{"compound": "MgFeO3", "space_group": "R-3", "system": "+2% uniaxial strain along [0001]", "method": "PET-OMat-S (machine-learned potential)", "energy relative to the unstrained cell [meV/atom]": 2.269, "uniaxial stress, positive in tension [GPa]": 3.432}
{"compound": "zinc-blende BeS", "space_group": "F-43m", "expt.": "bulk modulus 105 GPa", "method": "PET-OMat-S (machine-learned potential)", "bulk modulus [GPa]": 93}
{"compound": "PbSiCSn", "space_group": "Pmm2", "method": "rev-vdW-DF2", "density of states within about 0.2 eV of the Fermi level [states/eV per atom]": 0.297}
{"compound": "CdZnS2 (cadmium zinc sulfide)", "space_group": "Ima2", "system": "(100) in-plane biaxial strain of -4.5%", "method": "PET-OMat-S+D3(BJ) (machine-learned potential)", "volume [Å³/atom]": 21.2}
{"compound": "NaBr2F", "space_group": "P4/mmm", "system": "under an applied pressure of 1 GPa", "method": "r²SCAN+D4", "calculated band gap [eV]": 0.66}
{"compound": "VAlO3", "space_group": "R32", "method": "MACE-MPA-0 (machine-learned potential)", "lowest optical phonon at the zone centre (negative if imaginary) [cm⁻¹]": 180.0}
{"compound": "ReSeTe", "space_group": "P-3m1", "method": "DFT (LDA)", "remark": "doubtful: it relaxed to a cell whose proportions differ from the given one's by over 8%", "magnetic moment [μB/atom]": 0.00}
{"compound": "CoAs (cobalt arsenide)", "space_group": "P6_3mc", "method": "DFT (r2SCAN)", "density of states within about 0.2 eV of the Fermi level [states/eV per atom]": 0.712, "mean Fermi velocity [10⁵ m/s]": 3.039, "spin polarisation near the Fermi level [%]": -35.18, "largest spin moment on one atom [μB]": 1.039}
{"compound": "HfZrGe2O8", "space_group": "Cmm2", "method": "DFT-PBE", "calculated smallest direct gap [eV]": 2.290}
{"compound": "YSi2TaO8", "space_group": "I-4m2", "system": "under +4.5% shear between [001] and [110]", "method": "DFT-PBEsol", "mean distance to the nearest neighbour [Å]": 1.718, "shortest distance from Si to its first shell of neighbours [Å]": 1.624, "longest distance from Si to its first shell of neighbours [Å]": 1.648}
{"compound": "PbZn2I6 (lead zinc iodide)", "space_group": "R3m", "method": "DFT (LDA)", "formation energy [eV/atom]": -0.95}
{"compound": "IrAl2 intermetallic", "space_group": "P4/mmm", "system": "ε_biax = +3% in the (001) plane, all other strains zero", "method": "DFT-PBEsol", "density of states within about 0.2 eV of the Fermi level [states/eV per atom]": 0.330, "mean Fermi velocity [10⁵ m/s]": 8.217}
{"compound": "L10 PdFe", "space_group": "P4/mmm", "system": "no spin", "method": "revPBE", "density of states within about 0.4 eV of the Fermi level [states/eV per atom]": 2.165}
{"compound": "Ag2Cu3NiSn2 intermetallic", "space_group": "Pm", "system": "-4.5% strain applied along the [010] axis", "method": "PET-OMat-S (machine-learned potential)", "volume [Å³/atom]": 15.9}
{"compound": "Al2CS", "space_group": "R3m", "method": "MACE-MPA-0 (machine-learned potential)", "lowest optical phonon at the zone centre (negative if imaginary) [cm⁻¹]": 146.5}
{"compound": "Hf2Au3Ga3", "space_group": "Amm2", "system": "-2.4% uniaxial strain along [001], other dimensions held", "method": "DFT-PBEsol", "density of states within about 0.2 eV of the Fermi level [states/eV per atom]": 0.495, "energy relative to the unstrained cell [meV/atom]": 6.810, "uniaxial stress, positive in tension [GPa]": -5.238}